Relaxed structures from a DFT study of interstitial Mo in BaTiO3 (R3m)

They can include metastable forms and reference structures, such as a clean host or a free molecule. Learned potentials proposed many of the starting structures, and made any amorphous part.

A periodic cell (Ba26MoO78Ti26, charge +6), relaxed in r2SCAN with forces of up to 0.11 eV/Å left:
131
Lattice="-2.8399 11.4772 -4.6628 -8.5196 -1.6396 -9.3255 -5.6797 6.5584 9.3255" pbc="T T T"
O -9.928 9.084 -11.564
O -9.902 4.132 -11.527
Ti -11.435 9.916 -10.472
O -14.179 13.116 -9.256
O -8.49 3.261 -9.247
O -9.976 5.756 -9.206
O -11.366 8.187 -9.24
Ba -8.519 8.205 -9.175
O -12.767 10.733 -9.168
O -9.924 10.677 -9.201
O -7.123 10.664 -9.242
Ti -11.373 6.56 -8.272
Ti -8.464 11.45 -8.276
Ti -8.501 1.615 -8.246
O -9.968 2.485 -6.974
O -11.377 4.912 -6.981
Ba -8.481 4.953 -6.996
Ba -11.375 9.787 -6.984
Ba -5.676 9.87 -6.973
O -8.514 0.002 -6.875
O -7.084 2.491 -6.898
O -5.666 4.918 -6.877
O -9.896 7.434 -6.886
O -7.085 7.439 -6.888
O -8.522 9.864 -6.871
O -10.075 12.322 -6.884
O -12.917 12.527 -6.659
Ti -11.276 3.351 -6.024
Ti -5.674 3.308 -5.913
Ti -8.487 8.24 -5.913
Mo -11.268 13.096 -5.786
Ti -14.272 13.76 -5.473
O -9.894 4.19 -4.756
Ba -11.364 6.646 -4.76
Ba -8.503 1.699 -4.694
Ba -5.656 6.593 -4.658
O -4.279 4.09 -4.558
O -8.481 6.607 -4.582
O -4.218 9.03 -4.564
O -11.331 11.464 -4.648
Ba -8.454 11.475 -4.611
O -5.647 11.456 -4.554
O -10.08 13.887 -4.6
O -5.704 1.607 -4.544
O -7.141 4.138 -4.532
O -12.695 9.015 -4.531
O -9.936 9.06 -4.541
O -7.04 9.072 -4.548
Ba -14.226 11.111 -4.477
O -12.819 13.631 -4.37
O -15.602 13.61 -4.322
Ti -2.91 4.903 -3.586
Ti -8.421 5.091 -3.589
Ti -11.31 9.807 -3.558
Ti -5.706 9.899 -3.533
Ti -14.205 14.779 -3.033
Ba -11.362 3.695 -2.916
Ba -5.653 3.314 -2.321
O -7.132 5.743 -2.263
O -12.764 5.831 -2.303
O -9.97 5.816 -2.289
Ba -14.238 8.188 -2.309
Ba -2.894 8.167 -2.255
Ba -8.477 8.251 -2.307
Ba -5.674 13.137 -2.323
O -12.789 15.623 -2.254
O -4.262 0.838 -2.223
O -2.86 3.24 -2.215
O -4.318 5.738 -2.238
O -5.687 8.164 -2.225
O -11.34 8.254 -2.25
O -12.799 10.712 -2.215
O -9.903 10.708 -2.244
O -7.081 10.704 -2.227
O -4.211 10.709 -2.194
Ba -11.334 13.106 -2.209
O -8.524 13.11 -2.223
O -8.603 3.192 -2.106
O -14.195 13.161 -2.08
Ti -2.861 1.644 -1.252
Ti -11.347 6.705 -1.317
Ti -5.68 6.592 -1.229
Ti -14.196 11.405 -1.162
Ti -8.557 11.517 -1.231
O -11.39 4.161 -0.207
Ba -14.174 4.926 0.012
Ba -2.832 4.92 -0.044
Ba -8.56 4.953 0.033
Ba -11.352 9.867 0.041
Ba -5.699 9.866 0.013
Ba -8.506 14.805 0.034
O -4.333 2.463 0.099
O -1.367 2.474 0.093
O -5.742 4.854 0.09
O -12.762 7.331 0.082
O -9.976 7.324 0.078
O -7.161 7.38 0.075
O -4.273 7.384 0.071
O -8.535 9.798 0.083
O -12.727 12.32 0.133
O -9.923 12.311 0.099
O -11.349 14.74 0.099
O -7.069 12.394 0.187
Ti -8.532 8.209 1.071
Ti -11.353 13.134 1.091
Ti -5.702 13.184 1.107
Ti -5.563 3.37 1.197
Ba -5.687 6.591 2.308
Ba -8.527 11.48 2.35
O -7.13 4.11 2.434
O -4.265 4.112 2.356
O -8.529 6.526 2.43
Ba -11.36 6.635 2.381
O -9.974 9.045 2.418
O -7.103 9.03 2.381
O -4.31 9.041 2.407
O -9.848 13.962 2.407
O -5.685 11.477 2.464
O -8.459 16.388 2.487
O -6.884 14.229 2.632
Ti -5.735 9.81 3.372
Ti -8.411 4.989 3.486
Ti -8.651 14.817 3.486
O -4.39 5.849 4.622
O -7.128 5.762 4.747
Ba -8.557 8.229 4.657
O -5.733 8.213 4.732
O -8.547 13.021 4.74
O -7.165 10.608 4.767
Ti -5.731 6.676 5.74
O -7.125 7.392 7.061

A periodic cell (Ba26MoO78Ti26, charge +1, atomic moments summing to 2.8 μB), relaxed in r2SCAN with forces of up to 0.10 eV/Å left:
131
Lattice="-2.8399 11.4772 -4.6628 -8.5196 -1.6396 -9.3255 -5.6797 6.5584 9.3255" pbc="T T T"
O -10.087 9.063 -11.616
O -9.953 4.066 -11.549
Ti -11.496 9.893 -10.541
Ba -8.997 7.959 -9.655
Ba -8.497 -1.594 -9.242
O -8.546 3.275 -9.214
O -10.069 5.689 -9.218
O -11.494 8.142 -9.201
O -12.82 10.683 -9.21
O -9.942 10.664 -9.207
O -7.118 10.659 -9.203
Ti -8.56 1.656 -8.205
Ti -11.499 6.515 -8.179
Ti -8.631 11.494 -8.157
Mo -7.178 8.967 -7.983
Ba -8.577 4.919 -6.966
Ba -11.41 9.824 -6.967
O -8.591 0.007 -6.867
O -10.001 2.501 -6.866
O -7.114 2.484 -6.87
O -11.411 4.913 -6.871
O -5.675 4.881 -6.904
O -9.92 7.411 -6.884
O -12.765 12.313 -6.874
O -9.972 12.336 -6.9
O -7.093 7.268 -6.825
O -8.606 9.914 -6.839
Ba -5.243 10.13 -6.583
Ti -11.404 3.285 -5.879
Ti -5.721 3.252 -5.859
Ti -11.398 13.12 -5.878
Ti -8.599 8.168 -5.795
O -5.711 1.628 -4.551
Ba -8.566 1.665 -4.628
O -7.143 4.13 -4.555
Ba -11.378 6.57 -4.629
Ba -5.693 6.574 -4.611
O -7.077 9.055 -4.551
Ba -14.21 11.457 -4.637
Ba -8.538 11.497 -4.606
O -15.594 13.924 -4.559
O -12.81 13.955 -4.565
O -9.938 4.131 -4.543
O -4.263 4.116 -4.544
O -8.551 6.55 -4.53
O -12.768 9.034 -4.546
O -9.98 9.032 -4.535
O -4.254 9.038 -4.477
O -11.377 11.462 -4.546
O -5.687 11.497 -4.455
O -9.945 13.95 -4.538
Ti -2.869 4.897 -3.555
Ti -11.387 9.839 -3.554
Ti -14.22 14.748 -3.611
Ti -8.546 4.922 -3.547
Ti -5.766 9.865 -3.443
Ba -11.37 3.289 -2.317
Ba -5.723 3.292 -2.302
Ba -14.211 8.186 -2.302
Ba -8.554 8.211 -2.277
Ba -2.937 8.168 -2.333
O -14.246 13.007 -2.291
Ba -11.414 13.111 -2.281
Ba -5.753 13.147 -2.287
O -4.221 0.856 -2.182
O -8.539 3.262 -2.215
O -2.888 3.305 -2.208
O -12.763 5.767 -2.217
O -9.984 5.762 -2.206
O -7.118 5.758 -2.21
O -4.33 5.767 -2.208
O -11.378 8.18 -2.205
O -5.725 8.184 -2.193
O -12.825 10.644 -2.212
O -9.948 10.678 -2.208
O -7.147 10.655 -2.212
O -4.32 10.694 -2.175
O -8.553 13.098 -2.212
O -12.815 15.569 -2.199
Ti -2.891 1.741 -1.18
Ti -5.739 6.547 -1.204
Ti -11.368 6.569 -1.225
Ti -14.252 11.386 -1.242
Ti -8.615 11.51 -1.182
Ba -8.554 4.927 0.027
Ba -2.899 4.932 0.044
Ba -11.391 9.825 0.04
O -4.309 2.498 0.12
O -1.443 2.525 0.142
O -11.381 4.886 0.108
O -5.73 4.896 0.12
O -12.847 7.402 0.141
O -9.965 7.385 0.132
O -7.176 7.384 0.128
O -4.328 7.367 0.142
O -8.562 9.803 0.129
Ba -5.756 9.841 0.052
O -12.79 12.33 0.119
O -9.957 12.294 0.095
O -7.099 12.319 0.125
O -5.716 14.741 0.126
O -11.363 14.76 0.113
Ba -8.574 14.772 0.058
Ti -5.748 3.289 1.128
Ti -8.577 8.196 1.127
Ti -5.74 13.135 1.122
Ti -11.431 13.043 1.183
O -7.155 4.108 2.445
Ba -11.408 6.55 2.382
Ba -5.752 6.547 2.376
O -5.702 11.435 2.448
Ba -8.557 11.464 2.364
O -7.108 13.916 2.449
O -4.277 4.129 2.466
O -8.558 6.516 2.461
O -9.991 9.013 2.459
O -7.109 9.024 2.466
O -4.31 9.006 2.453
O -9.91 13.983 2.473
O -8.422 16.37 2.486
Ti -8.58 4.901 3.438
Ti -5.731 9.834 3.447
Ti -8.497 14.72 3.481
Ba -8.555 8.175 4.718
O -7.067 5.777 4.841
O -4.28 5.772 4.776
O -5.68 8.192 4.774
O -7.147 10.652 4.778
O -8.524 13.087 4.781
Ti -5.64 6.6 5.757
O -7.094 7.515 7.159

A periodic cell (Ba26MoO78Ti26, charge +3, atomic moments summing to 2.8 μB), relaxed in r2SCAN:
131
Lattice="-2.8399 11.4772 -4.6628 -8.5196 -1.6396 -9.3255 -5.6797 6.5584 9.3255" pbc="T T T"
O -9.939 4.145 -11.531
O -10.053 8.949 -11.548
Ti -11.484 9.766 -10.517
Ba -8.566 8.184 -9.31
O -8.562 3.266 -9.211
O -9.983 5.767 -9.214
O -11.399 8.175 -9.211
O -12.821 10.63 -9.208
O -9.913 10.671 -9.185
O -7.106 10.7 -9.22
O -14.201 13.061 -9.218
Ti -8.631 1.666 -8.217
Ti -11.4 6.534 -8.232
Ti -8.684 11.377 -7.994
Ba -8.584 4.929 -6.989
Ba -11.399 9.806 -6.955
Ba -5.676 9.852 -6.96
O -8.623 -0.068 -6.873
O -9.964 2.471 -6.887
O -7.084 2.477 -6.874
O -11.379 4.887 -6.881
O -5.704 4.909 -6.892
O -12.794 7.387 -6.896
O -9.912 7.405 -6.876
O -7.136 7.407 -6.881
O -8.524 9.843 -6.902
O -12.738 12.297 -6.881
O -9.936 12.285 -6.898
Ti -11.396 3.261 -5.901
Ti -8.526 8.128 -5.855
Ti -11.423 13.128 -5.853
Ti -5.849 3.392 -5.824
Ba -11.369 6.552 -4.662
Ba -2.905 11.425 -4.67
Ba -8.555 1.604 -4.646
O -5.659 1.624 -4.557
O -7.096 4.091 -4.577
O -8.513 6.529 -4.57
Ba -5.692 6.582 -4.628
O -12.744 9.028 -4.557
O -9.958 9.023 -4.554
O -7.102 9.028 -4.555
O -4.312 9.036 -4.552
Ba -14.204 11.438 -4.643
O -11.352 11.438 -4.558
Ba -8.536 11.466 -4.593
O -15.604 13.887 -4.564
O -12.789 13.893 -4.571
O -9.89 4.107 -4.547
O -4.22 4.127 -4.536
O -5.709 11.453 -4.514
O -9.932 13.937 -4.549
Ti -11.354 9.828 -3.572
Ti -5.71 9.816 -3.556
Ti -14.236 14.642 -3.578
Ti -8.588 4.928 -3.515
Ti -2.875 4.984 -3.537
Ba -11.361 3.236 -2.315
Ba -5.672 3.273 -2.298
O -9.934 5.727 -2.259
Ba -14.158 8.225 -2.26
Ba -8.534 8.197 -2.323
Ba -2.871 8.19 -2.305
Ba -11.373 13.052 -2.313
Ba -5.719 13.104 -2.284
O -4.233 0.84 -2.187
O -8.514 3.232 -2.224
O -12.728 5.709 -2.233
O -7.089 5.733 -2.227
O -4.296 5.757 -2.221
O -11.356 8.139 -2.237
O -5.715 8.154 -2.218
O -9.943 10.649 -2.202
O -4.308 10.631 -2.198
O -12.822 10.659 -2.203
O -7.163 10.653 -2.204
O -14.197 13.094 -2.237
O -8.555 13.076 -2.2
O -12.757 15.576 -2.217
O -2.842 3.279 -2.132
Ti -11.377 6.544 -1.276
Ti -5.706 6.539 -1.24
Ti -14.227 11.468 -1.231
Ti -8.542 11.465 -1.232
Ti -2.881 1.626 -1.134
O -11.371 4.779 0.038
Ba -8.55 4.897 0.033
Ba -2.883 4.931 0.022
O -12.887 7.396 0.029
Ba -11.394 9.803 0.033
Ba -5.721 9.812 0.029
Ba -8.514 14.718 0.032
O -4.306 2.459 0.141
O -5.706 4.882 0.117
O -9.944 7.359 0.116
O -7.148 7.368 0.115
O -4.264 7.386 0.117
O -8.553 9.794 0.128
O -12.767 12.324 0.126
O -9.997 12.304 0.134
O -7.099 12.286 0.124
O -11.373 14.761 0.091
O -1.456 2.487 0.157
Ti -8.522 8.188 1.038
Ti -5.705 3.269 1.092
Ti -11.375 13.07 1.119
Ti -5.714 13.087 1.1
Ba -11.812 6.281 2.005
O -7.135 4.102 2.445
Ba -5.71 6.554 2.376
Ba -8.529 11.439 2.384
O -5.674 11.447 2.436
O -9.933 13.945 2.435
O -7.135 13.917 2.437
O -8.504 16.356 2.438
O -4.251 4.107 2.451
O -8.558 6.559 2.488
O -9.962 8.991 2.477
O -7.066 9.029 2.487
Ti -5.639 9.84 3.414
Ti -8.533 14.712 3.424
Ti -8.512 4.73 3.487
Mo -9.973 7.376 3.606
O -4.245 5.704 4.774
O -7.039 5.762 4.799
O -5.564 8.154 4.807
O -7.09 10.766 4.814
O -8.551 13.121 4.771
Ba -8.051 8.448 5.088
Ti -5.611 6.476 5.784
O -7.105 7.395 7.213

A periodic cell (Ba26MoO78Ti26, charge +5, atomic moments summing to 0.9 μB), relaxed in r2SCAN:
131
Lattice="-2.8399 11.4772 -4.6628 -8.5196 -1.6396 -9.3255 -5.6797 6.5584 9.3255" pbc="T T T"
O -9.938 4.131 -11.535
O -9.948 8.979 -11.542
Ti -11.417 9.825 -10.53
Ba -8.571 8.166 -9.267
O -8.54 3.246 -9.198
O -9.956 5.76 -9.217
O -11.347 8.176 -9.212
O -12.809 10.638 -9.218
O -9.875 10.671 -9.204
O -14.194 13.075 -9.209
Ti -8.569 1.645 -8.22
Ti -11.328 6.574 -8.242
Ti -8.674 11.507 -8.05
Ba -8.538 4.913 -6.976
Ba -11.383 9.804 -6.959
O -8.516 -0.062 -6.871
O -9.924 2.422 -6.883
O -7.051 2.467 -6.865
O -5.679 4.919 -6.919
O -9.898 7.412 -6.882
O -7.119 7.422 -6.898
O -8.493 9.836 -6.917
Ba -5.685 9.845 -6.881
O -12.774 12.249 -6.884
O -9.932 12.261 -6.916
O -11.259 4.876 -6.83
O -12.783 7.483 -6.828
Ti -11.293 3.209 -5.882
Ti -8.511 8.195 -5.894
Ti -11.506 13.064 -5.832
Ti -5.795 3.204 -5.72
Ba -8.557 1.603 -4.615
O -5.669 1.637 -4.57
O -9.9 4.075 -4.551
O -7.096 4.081 -4.588
O -4.252 4.104 -4.557
O -8.517 6.507 -4.575
Ba -11.309 6.614 -4.593
Ba -5.705 6.555 -4.643
Ba -8.538 11.432 -4.618
Ba -14.258 11.469 -4.622
O -11.357 11.456 -4.562
Ba -2.894 11.478 -4.591
O -12.839 13.849 -4.592
O -9.983 9.037 -4.534
O -7.106 9.024 -4.544
O -4.326 9.023 -4.535
O -12.787 9.064 -4.528
O -5.718 11.443 -4.531
O -15.671 13.913 -4.538
O -9.914 13.95 -4.53
Ti -8.584 4.937 -3.573
Ti -2.879 4.919 -3.563
Ti -5.709 9.832 -3.555
Ti -11.39 9.855 -3.565
Ti -14.398 14.702 -3.511
Ba -11.43 3.234 -2.324
O -8.542 3.151 -2.261
Ba -5.727 3.278 -2.26
O -10.028 5.747 -2.305
Ba -14.249 8.247 -2.292
Ba -8.542 8.19 -2.301
Ba -2.892 8.174 -2.291
Ba -11.401 13.085 -2.294
Ba -5.683 13.083 -2.297
O -4.248 0.823 -2.237
O -2.867 3.241 -2.209
O -7.106 5.729 -2.221
O -4.306 5.736 -2.217
O -12.827 5.751 -2.177
O -11.401 8.177 -2.205
O -5.715 8.171 -2.207
O -12.822 10.694 -2.208
O -9.933 10.689 -2.196
O -7.158 10.68 -2.193
O -4.244 10.653 -2.201
O -14.213 13.118 -2.221
O -8.54 13.141 -2.226
O -12.657 15.644 -2.198
Ti -5.691 6.562 -1.296
Ti -2.867 1.64 -1.231
Ti -11.41 6.675 -1.151
Ti -8.543 11.436 -1.197
Ti -14.234 11.481 -1.228
Ba -8.97 4.672 -0.28
Ba -2.876 4.93 0.042
Ba -11.427 9.856 0.038
O -11.343 14.832 0.019
O -4.292 2.472 0.113
O -1.402 2.467 0.121
O -11.458 4.827 0.137
O -7.119 7.307 0.142
O -12.793 7.378 0.099
O -9.96 7.367 0.087
O -8.545 9.816 0.105
Ba -5.692 9.8 0.057
O -12.757 12.349 0.121
O -9.977 12.341 0.117
O -7.098 12.305 0.114
Ba -8.487 14.761 0.055
O -5.74 4.952 0.164
O -4.226 7.4 0.164
Ti -5.707 13.082 1.092
Ti -5.673 3.098 1.167
Ti -7.068 5.77 1.211
Ti -8.672 8.322 1.205
Ti -11.366 12.937 1.24
O -7.094 4.222 2.377
Ba -11.425 6.54 2.373
O -8.441 6.517 2.354
O -9.922 8.98 2.404
Ba -8.542 11.492 2.382
O -5.719 11.481 2.446
O -9.961 13.968 2.424
O -7.168 13.96 2.443
O -4.205 4.132 2.477
O -7.078 9.035 2.451
O -8.578 16.382 2.462
Ba -5.237 6.808 2.787
Ti -8.575 14.733 3.434
Ti -5.717 9.923 3.456
Mo -8.59 4.884 3.692
O -9.878 5.736 4.674
O -7.18 5.711 4.656
Ba -8.51 8.237 4.725
O -7.144 10.68 4.777
O -8.568 13.086 4.772
O -4.298 5.759 4.895
O -5.702 8.18 4.88
Ti -5.581 6.645 5.988
O -7.152 7.363 7.116

A periodic cell (Ba12MoO36Ti12, charge +6), relaxed in r2SCAN with forces of up to 0.40 eV/Å left:
61
Lattice="-5.6797 6.5584 -4.6628 2.8399 8.198 4.6628 5.6797 6.5584 -4.6628" pbc="T T T"
Ba -0.02 13.084 -9.208
Ba -0.091 9.795 -6.958
O 1.373 12.235 -6.974
O 2.81 9.715 -6.905
O -2.901 9.782 -6.855
O -1.485 12.285 -6.839
O 1.451 17.232 -6.823
Ti -0.163 13.136 -5.649
Ba 2.42 11.236 -4.867
O -2.866 6.478 -4.574
Ba -0.044 6.532 -4.635
O 1.318 8.961 -4.582
O -0.106 11.44 -4.574
O 4.22 13.813 -4.557
O -1.432 13.927 -4.573
O 1.381 13.885 -4.57
O 2.826 16.322 -4.561
O 2.811 6.495 -4.461
O -4.311 8.982 -4.547
O -1.466 8.972 -4.548
O 4.257 9.026 -4.51
O 1.377 18.847 -4.432
Ti -3.041 4.969 -3.487
Ti -0.18 9.723 -3.542
Ti 4.323 12.347 -3.502
Ti 5.637 9.606 -3.44
Ti 2.628 14.824 -3.447
Ti 2.919 4.954 -3.296
O 2.941 13.03 -2.364
Ba -2.908 8.12 -2.259
Ba 2.777 8.169 -2.284
O 4.262 10.801 -2.346
O 1.401 15.514 -2.269
Ba -0.075 3.235 -2.208
O -1.418 5.701 -2.239
O 1.362 5.691 -2.229
O -0.033 8.171 -2.247
O 5.621 8.191 -2.211
O -1.438 10.602 -2.216
O 1.535 10.706 -2.224
O -2.807 13.104 -2.226
Ba -0.071 13.073 -2.249
O 4.27 15.491 -2.224
O -1.418 15.577 -2.227
Ba 5.999 13.206 -1.802
Ti -0.023 6.533 -1.347
Ti -0.152 16.385 -1.168
Ti 5.564 16.353 -1.198
Ti -2.802 11.312 -1.143
Mo 2.72 11.39 -0.954
O 2.84 9.863 0.004
O 1.448 12.239 0.005
O 4.137 12.226 -0.019
O -0.101 4.946 0.15
Ba 2.744 4.872 0.107
Ba -0.067 9.739 0.098
Ba 5.635 9.848 0.089
O -1.408 12.232 0.094
O 1.438 7.374 0.157
Ti 2.732 8.042 1.296
O 1.433 8.986 2.436

A periodic cell (Ba26MoO78Ti26, charge +6), relaxed in r2SCAN with forces of up to 0.11 eV/Å left:
131
Lattice="-2.8399 11.4772 -4.6628 -8.5196 -1.6396 -9.3255 -5.6797 6.5584 9.3255" pbc="T T T"
O -9.944 4.135 -11.534
O -9.951 8.992 -11.543
Ti -11.426 9.832 -10.529
Ba -8.599 8.159 -9.259
O -8.55 3.251 -9.197
O -9.982 5.755 -9.21
O -11.371 8.171 -9.205
O -12.818 10.647 -9.212
O -9.888 10.675 -9.197
O -14.211 13.084 -9.211
Ti -8.587 1.65 -8.211
Ti -11.354 6.567 -8.232
Ti -8.699 11.52 -8.045
Ba -8.562 4.917 -6.961
Ba -11.401 9.805 -6.955
O -8.53 -0.052 -6.864
O -9.95 2.44 -6.885
O -7.068 2.474 -6.855
O -5.696 4.919 -6.908
O -9.914 7.414 -6.874
O -7.131 7.422 -6.896
O -8.509 9.841 -6.917
Ba -5.698 9.848 -6.866
O -12.784 12.265 -6.877
O -9.949 12.275 -6.909
O -11.31 4.889 -6.819
O -12.809 7.45 -6.816
Ti -11.323 3.216 -5.872
Ti -8.524 8.2 -5.895
Ti -11.517 13.073 -5.824
Ti -5.827 3.218 -5.702
Ba -8.579 1.614 -4.608
O -5.683 1.64 -4.562
O -7.106 4.08 -4.571
O -8.526 6.512 -4.558
Ba -11.32 6.615 -4.581
Ba -5.72 6.558 -4.639
Ba -8.551 11.434 -4.616
Ba -14.265 11.472 -4.62
O -11.373 11.467 -4.557
Ba -2.899 11.485 -4.592
O -12.839 13.88 -4.586
O -9.916 4.084 -4.547
O -4.263 4.11 -4.55
O -9.994 9.045 -4.531
O -7.114 9.031 -4.539
O -4.331 9.029 -4.533
O -12.795 9.062 -4.528
O -5.725 11.452 -4.53
O -15.672 13.927 -4.54
O -9.924 13.975 -4.513
Ti -8.61 4.944 -3.551
Ti -2.887 4.921 -3.565
Ti -5.716 9.842 -3.559
Ti -11.401 9.855 -3.564
Ti -14.4 14.702 -3.511
Ba -11.44 3.241 -2.324
Ba -5.736 3.28 -2.253
O -10.016 5.728 -2.274
Ba -14.251 8.246 -2.29
Ba -8.553 8.194 -2.301
Ba -2.889 8.183 -2.293
Ba -11.414 13.076 -2.287
Ba -5.688 13.086 -2.292
O -4.258 0.826 -2.234
O -8.557 3.182 -2.233
O -2.875 3.244 -2.204
O -7.105 5.74 -2.187
O -4.305 5.738 -2.214
O -12.828 5.751 -2.186
O -11.396 8.17 -2.198
O -5.721 8.184 -2.206
O -12.833 10.694 -2.202
O -9.942 10.689 -2.19
O -7.17 10.685 -2.187
O -4.25 10.66 -2.2
O -14.219 13.127 -2.222
O -8.554 13.145 -2.218
O -12.648 15.659 -2.203
Ti -5.67 6.583 -1.312
Ti -2.877 1.64 -1.232
Ti -8.557 11.422 -1.183
Ti -14.243 11.476 -1.224
Ti -11.412 6.679 -1.124
Ba -8.944 4.695 -0.237
Ba -2.873 4.926 0.043
Ba -11.441 9.855 0.045
O -11.354 14.835 0.017
O -4.304 2.48 0.118
O -1.407 2.471 0.123
O -11.43 4.836 0.131
O -12.796 7.378 0.103
O -9.953 7.362 0.098
O -8.552 9.818 0.109
Ba -5.698 9.819 0.057
O -9.993 12.343 0.125
O -7.106 12.308 0.123
O -12.771 12.351 0.13
Ba -8.496 14.754 0.07
O -5.768 4.977 0.191
O -7.12 7.284 0.168
O -4.264 7.389 0.166
Ti -5.718 13.086 1.097
Ti -5.669 3.075 1.194
Ti -7.072 5.774 1.189
Ti -8.69 8.349 1.235
Ti -11.384 12.931 1.25
O -8.418 6.508 2.324
O -7.102 4.263 2.353
Ba -11.443 6.553 2.379
O -9.937 8.981 2.412
O -7.098 9.022 2.446
Ba -8.553 11.501 2.392
O -5.723 11.471 2.448
O -9.973 13.971 2.429
O -7.176 13.963 2.449
O -8.586 16.388 2.449
O -4.238 4.141 2.472
Ba -5.298 6.782 2.769
Ti -8.587 14.736 3.437
Ti -5.728 9.915 3.466
Mo -8.616 4.881 3.717
O -7.196 5.713 4.635
O -9.892 5.744 4.671
Ba -8.528 8.25 4.738
O -7.15 10.678 4.778
O -8.574 13.09 4.774
O -4.313 5.772 4.864
O -5.71 8.172 4.858
Ti -5.583 6.65 5.996
O -7.156 7.367 7.106

A periodic cell (Ba26MoO78Ti26, charge +3, atomic moments summing to 2.8 μB), relaxed in r2SCAN with forces of up to 0.15 eV/Å left:
131
Lattice="-2.8399 11.4772 -4.6628 -8.5196 -1.6396 -9.3255 -5.6797 6.5584 9.3255" pbc="T T T"
O -9.946 4.12 -11.542
O -9.96 9.007 -11.547
Ti -11.394 9.824 -10.555
Ba -8.543 8.183 -9.293
O -8.547 3.243 -9.217
O -9.952 5.762 -9.231
O -11.347 8.183 -9.227
O -12.81 10.647 -9.224
O -9.89 10.669 -9.217
O -7.096 10.662 -9.227
O -14.191 13.083 -9.221
Ti -8.562 1.635 -8.234
Ti -11.314 6.586 -8.25
Ti -8.597 11.512 -8.17
Ba -8.526 4.922 -6.998
Ba -11.367 9.811 -6.976
O -8.519 -0.05 -6.889
O -9.928 2.426 -6.892
O -7.06 2.466 -6.886
O -5.682 4.883 -6.897
O -9.91 7.399 -6.894
O -7.128 7.387 -6.883
O -8.517 9.811 -6.887
Ba -5.699 9.83 -6.916
O -12.765 12.261 -6.896
O -9.949 12.268 -6.904
O -11.253 4.875 -6.848
O -12.77 7.493 -6.847
Ti -11.291 3.207 -5.883
Ti -8.516 8.201 -5.91
Ti -11.414 13.026 -5.902
Ti -5.762 3.304 -5.844
Ba -5.7 6.56 -4.655
Ba -8.525 1.61 -4.646
O -5.679 1.616 -4.555
O -9.902 4.074 -4.568
O -7.106 4.096 -4.592
O -4.248 4.106 -4.554
O -8.527 6.51 -4.571
Ba -11.322 6.601 -4.6
Ba -8.538 11.433 -4.639
Ba -14.238 11.485 -4.637
O -11.359 11.468 -4.569
Ba -2.884 11.47 -4.617
O -12.874 13.886 -4.571
O -9.987 9.03 -4.535
O -7.107 9.018 -4.538
O -4.326 9.025 -4.536
O -12.782 9.074 -4.541
O -5.718 11.444 -4.538
O -15.658 13.93 -4.537
O -9.918 13.964 -4.545
Ti -8.556 4.92 -3.608
Ti -2.866 4.923 -3.565
Ti -11.39 9.841 -3.564
Ti -5.715 9.836 -3.56
Ti -14.319 14.707 -3.526
Ba -11.429 3.234 -2.34
O -8.538 3.157 -2.286
Ba -5.714 3.272 -2.3
O -10.048 5.756 -2.31
Ba -14.245 8.23 -2.311
Ba -8.558 8.179 -2.304
Ba -2.883 8.184 -2.306
Ba -11.402 13.113 -2.315
Ba -5.683 13.085 -2.306
O -4.254 0.827 -2.223
O -2.863 3.247 -2.219
O -7.11 5.729 -2.22
O -4.312 5.735 -2.21
O -12.832 5.767 -2.2
O -11.41 8.184 -2.223
O -5.721 8.165 -2.199
O -12.822 10.696 -2.226
O -9.93 10.689 -2.213
O -7.154 10.675 -2.206
O -4.251 10.658 -2.21
O -14.236 13.106 -2.231
O -8.533 13.134 -2.245
O -12.734 15.604 -2.235
Ti -5.698 6.555 -1.281
Ti -2.869 1.639 -1.241
Ti -11.473 6.602 -1.213
Ti -8.548 11.437 -1.204
Ti -14.225 11.481 -1.236
Ba -8.961 4.67 -0.323
Ba -2.87 4.929 0.035
Ba -5.695 9.807 0.045
Ba -11.423 9.862 0.012
Ba -8.51 14.762 0.04
O -4.297 2.487 0.104
O -1.411 2.466 0.111
O -11.462 4.872 0.097
O -12.801 7.386 0.093
O -9.934 7.4 0.093
O -8.532 9.824 0.087
O -12.771 12.31 0.102
O -9.964 12.313 0.101
O -7.09 12.314 0.102
O -11.381 14.72 0.117
O -5.764 4.971 0.185
O -7.112 7.304 0.164
O -4.22 7.406 0.156
Ti -11.371 13.089 1.116
Ti -5.696 13.082 1.09
Ti -5.676 3.116 1.159
Ti -8.69 8.3 1.166
Ti -7.134 5.754 1.258
Ba -11.404 6.546 2.348
O -7.071 4.187 2.399
O -8.475 6.588 2.356
O -9.935 9.014 2.402
Ba -8.547 11.503 2.36
O -5.71 11.494 2.436
O -9.942 13.95 2.441
O -7.157 13.963 2.439
O -4.205 4.132 2.465
O -7.057 9.059 2.451
O -8.561 16.381 2.467
Ba -5.22 6.82 2.737
Ti -8.558 14.744 3.438
Ti -5.718 9.918 3.452
Mo -8.594 4.913 3.635
Ba -8.522 8.234 4.695
O -7.104 5.748 4.758
O -5.69 8.201 4.85
O -7.138 10.688 4.769
O -8.557 13.089 4.777
O -4.292 5.763 4.87
Ti -5.685 6.579 5.883
O -7.155 7.374 7.112
